Computed values

Task: estimate the vdW-DF result for the (11-20) facet of rhombohedral AuAg (R-3m, rhombohedral) (5.7 Å thin film).
Answer: work function Φ 4.4 eV

Task: estimate the PBE+D3(BJ) result for a 2D slab of rhombohedral Sb2STe2 (R3m, rhombohedral) (3 ML) (remark: doubtful).
Answer: work function Φ 3.9 eV
In experiments on Sb2STe2 (R-3m), the work function is 5 eV (single crystal, (0001) face, two-photon photoemission).

Task: estimate the DFT-PBEsol result for rhombohedral CdHgSTe (R3m, rhombohedral).
Answer: lowest Γ-point phonon frequency excluding acoustic modes (imaginary reported as negative) 23.41 1/cm

Task: estimate the DFT-PBE result for the neutral point defect N_{i} in trigonal In5AlN6 (P3m1, trigonal) (36-atom supercell, elemental reference states).
Answer: ΔEf 2.0 eV

Q: What does rSCAN give for CeIr2P2 (P4/nmm)?
A: The density of states within about 0.2 eV of the Fermi energy is 0.598 states/eV per atom.

Q: What does PET-MAD-S 1.6+D3(BJ) (machine-learned potential) give for the (11-20) facet of rhombohedral BeHg2Zn2Te5 (R3m, rhombohedral) (8.8 Å thin film)?
A: The specific surface energy is 0.3 J m-2.

Task: estimate the DFT (LDA) result for a 2D slab of orthorhombic PbSe (lead(II) selenide) (Cmcm, orthorhombic) (1L) (remark: doubtful: the k-points may have missed a band edge, or a crossing of bands).
Answer: CBM depth below vacuum 3.5 eV
When PbSe (Fm-3m) is measured, the electron affinity is 4.2 eV.

Task: estimate the DFT-PBE result for a neutral Se-on-S antisite (site 1 of 3) in Nb2S3Se (P3m1) (24-atom cell) (remark: doubtful).
Answer: density of states within about 0.4 eV of the Fermi energy 0.672 states/eV per atom